Simulation summary

ordered Hf0.5Ti0.5Se2 (Imma) by HSE06 => theoretical band gap 0.19 eV
LaLu3O6 (Cm) by HSE06 => theoretical band gap 5.06 eV
beta-WB (Cmcm) by r2SCAN => theoretical band gap 0.00 eV [lab value: band gap = 0 eV (β, orthorhombic Bf CrB-type, metallic, no gap)]
SrAu4ZnIn (I-4m2) by HSE06 => theoretical band gap 0.00 eV
(11-20) Au4In2Sb surface (R-3m), 7.2 Å film by HSE12 => theoretical band gap 0.00 eV
EuIr2Si2 (I4/mmm) by r2SCAN => theoretical band gap 0.00 eV [lab value: band gap = 0 eV (a metal, no gap)]
(100) SrMgZn2F8 surface (Cmmm), 10.1 Å film by HSE06 => theoretical band gap 5.92 eV
(100) Zr2TiGeO8 surface (Cmmm), 9.9 Å film by LDA => theoretical band gap 1.07 eV
(10-10) Y2Zn6Ge3 surface (P-62m), 19.4 Å film by PBEsol => theoretical band gap 0.00 eV
GaBAs2 (P3m1) by PBEsol => theoretical band gap 0.00 eV
PdAgF4, (100) slab, about 11 Å thick ({110} on the underlying tetragonal axes) by PBEsol => theoretical band gap 0.00 eV
Nb3WSe8 (Cm), 2D slab, 1 layer by HSE06+D3(BJ) => theoretical band gap 0.00 eV